Simulation summary

With HSE06, we obtain for half-Heusler lithium zinc phosphide a calculated Eg of 1.9 eV. In the lab, it shows a band gap of 2.12 eV (95 K). Calculations on Nb2MoB6 (space group R-3m, no. 166) with r2SCAN yield a calculated Eg of 0.0 eV.